Formula	Symmetry	System	Theory	Remark	ω_max(Γ) [1/cm]	expt.
ordered W0.5Mo0.5Se2	Pmmn	ε_[001] = -4.5%, uniaxial	PBE+D3(BJ)	without LO-TO splitting	343	-
sodium hydrosulfide (NaHS)	P2_1/m	+5.4% [001]/[010] shear strain	LDA	without LO-TO splitting	2377	-
CuAu-type In0.5Ga0.5As	-	ε_[110] = +1.5%, uniaxial	PET-MAD-S 1.6 (machine-learned potential)	without LO-TO splitting	238	-
silica (SiO2)	P6_222	-	PBE	without LO-TO splitting	1154	SiO2 (P42/mnm): highest zone-centre phonon = 966.2 cm⁻¹ (Raman)
211 MAX phase Hf2AlC	-	-	PBEsol	without LO-TO splitting	618	-
fluorite-type PtSn2	Fm-3m	-0.8% (001) biaxial strain	PBE	without LO-TO splitting	139	-
ordered Cd0.5Hg0.5Se	P3m1	uniaxial strain ∥ [1-100]: +1.5%, transverse dimensions constant	PET-OMat-S (machine-learned potential)	without LO-TO splitting	165	-
GaAl2SbAs2	I-4m2	2 GPa	PBE	without LO-TO splitting	367	-
AlPb2VO6	Amm2	-	PET-MAD-S 1.6 (machine-learned potential)	without LO-TO splitting	783	-
WMoS2Se2	P-6m2	+1.5% biaxial strain in the (0001) plane	PBE+D3(BJ)	without LO-TO splitting	447	-
ordered CdSe0.5S0.5	P-4m2	-	CHGNet 0.3.0+D3(BJ) (machine-learned potential)	without LO-TO splitting	223	-
zinc-blende ZnS	F-43m	-	Stillinger-Weber (force field)	without LO-TO splitting	473	highest zone-centre phonon = 277.5 cm⁻¹ (16 K, Raman scattering)